zinc blende BeS [F-43m, #216], at 6 GPa
functional: revPBE
volume: 14 Å³ per atom

hexagonal close-packed Lu, at 1.5 GPa
functional: PBE+D3
volume: 27 Å³ per atom
expt.: Lu (P63/mmc) at ambient pressure: volume 29.69 Å³/atom (diffraction)

ferroelectric NbLiO<sub>3</sub> [R3c, #161]
functional: DFT (PBE)
volume: 11 Å³ per atom
expt.: volume 10.55 Å³/atom (diffraction)

AlB<sub>2</sub>N<sub>2</sub>P [P3m1, #156], (0001) in-plane biaxial strain of +1.5%
functional: r2SCAN meta-GGA
volume: 10 Å³ per atom

rhombohedral GeTe, (0001) in-plane biaxial strain of -0.75%
functional: r2SCAN meta-GGA
volume: 28 Å³ per atom
expt.: unstrained GeTe (Fm-3m): volume 27.27 Å³/atom (diffraction)

ZnSe
functional: r2SCAN+D3(BJ)
volume: 22 Å³ per atom
expt.: volume 22.55 Å³/atom (diffraction)

Au
functional: DFT (PBEsol)
volume: 17 Å³ per atom
expt.: volume 16.96 Å³/atom (diffraction)

fluorite-type Sn<sub>2</sub>Pt, -1.5% strain applied along the [111] axis
functional: DFT (PBEsol)
volume: 22 Å³ per atom
expt.: unstrained Sn2Pt (Fm-3m): volume 22.25 Å³/atom (diffraction)

CsCl-type RuSi [Pm-3m, #221]
functional: DFT (PBE)
volume: 13 Å³ per atom

Ga<sub>3</sub>Li [Pm-3m, #221]
functional: rSCAN
volume: 16 Å³ per atom

CaSSe4 [Cmcm]
functional: MACE-MPA-0 (machine-learned potential)
volume: 31 Å³ per atom

β′-AgMg
functional: EAM (force field)
volume: 20 Å³ per atom
expt.: volume 18.00 Å³/atom (diffraction)

AlCuTi<sub>2</sub> [P4/mmm, #123]
functional: DFT (PBEsol)
volume: 15 Å³ per atom

B2 CoAl [Pm-3m], at 12 GPa
functional: EAM (force field)
volume: 10 Å³ per atom

PtHfSi [F-43m, #216], (001) in-plane biaxial strain of -1.2%
functional: PET-OMat-S (machine-learned potential)
volume: 19 Å³ per atom
expt.: unstrained PtHfSi (Pnma): volume 15.91 Å³/atom (diffraction)

Pb<sub>2</sub>Si [Fm-3m, #225]
functional: DFT (PBEsol)
volume: 28 Å³ per atom

ε-TiH<sub>2</sub>
functional: DFT-LDA
volume: 7 Å³ per atom
expt.: volume 7.25 Å³/atom (diffraction)

MgCNi3 [Pm-3m]
functional: DFT-LDA
volume: 10 Å³ per atom

GeC [R-3m]
functional: RPBE
volume: 13 Å³ per atom

MgO [Fm-3m], at 3 GPa
functional: DFT (PBEsol)
volume: 9 Å³ per atom
expt.: MgO (Fm-3m) at ambient pressure: volume 9.33 Å³/atom (298 K, diffraction)

K3LiI4 [Pm-3m]
functional: DFT (PBEsol)
volume: 40 Å³ per atom

InNaO<sub>2</sub> [R-3m, #166]
functional: PET-MAD-S 1.6 (machine-learned potential)
volume: 15 Å³ per atom

cubic Na<sub>2</sub>S
functional: DFT-LDA
volume: 22 Å³ per atom
expt.: volume 23.39 Å³/atom (diffraction)

fcc Sr
functional: DFT (PBEsol)
volume: 52 Å³ per atom
expt.: volume 56.32 Å³/atom (diffraction)

β-Li<sub>3</sub>Sb
functional: vdW-DF-cx
volume: 18 Å³ per atom
expt.: volume 17.64 Å³/atom (diffraction)

B2 AlRh, -1% strain applied along the [111] axis
functional: DFT-LDA
volume: 13 Å³ per atom

L12 Pt<sub>3</sub>Cu
functional: PET-OMAD-S (machine-learned potential)
volume: 14 Å³ per atom

rock salt CsF
functional: DFT (PBEsol)
volume: 26 Å³ per atom
expt.: volume 27.11 Å³/atom (diffraction)

Al<sub>4</sub>P<sub>3</sub>As [P-4m2, #115]
functional: DFT (PBE)
volume: 22 Å³ per atom

Ru<sub>2</sub>NbTa [P4/mmm, #123]
functional: r2SCAN+rVV10
volume: 16 Å³ per atom

alpha-Sc
functional: r2SCAN meta-GGA
volume: 25 Å³ per atom
expt.: volume 24.81 Å³/atom (diffraction)

CaZn2Sb2 [P-3m1], -1% biaxial strain in the (0001) plane
functional: DFT (PBEsol)
volume: 24 Å³ per atom
expt.: unstrained CaZn2Sb2 (P-3m1): volume 25.50 Å³/atom (diffraction)